NaGeTaO5 (C2/c) was studied in HSE06+D3, where its volume equals 12.5 Å³/atom. Experiment gives NaGeTaO5 (C2/c) a volume of 12.75 Å³/atom (diffraction). YInN2 (#156) was studied in DFT-r2SCAN, where its energy of formation equals -0.93 eV/atom. Within DFT-r2SCAN, the (01-12) surface of LuCuO2 (#166) is found to have an ionization energy of 4.71 eV. Within DFT-HSE06, Nd(NO3)(OH)2 (#2) (remark: 4f levels left out) is found to have a calculated band gap of 5.44 eV. The (11-22) surface of TiNiSb2 (#164) (no spin) was studied in DFT-PBEsol, where its surface energy equals 1.23 J/m2. The (001) surface of Si3As (#12) was studied in DFT-r2SCAN, where its surface energy equals 0.72 J/m2. Within HSE06, on the structure from r2SCAN, of the electrons alone, at long wavelengths, Cu6Cr3RhMo4O24 (#148) is found to have a refractive index of 2.776 and a birefringence of 0.041. Within DFT-HSE06, plattnerite (PbO2) is found to have a calculated least direct gap of 0.39 eV, a density of 9.55 g/cm³ and an energy above competing phases of 6 meV/atom. In the lab, PbO2 (P42/mnm) shows a density of 9.375 g/cm³ (β, single crystal).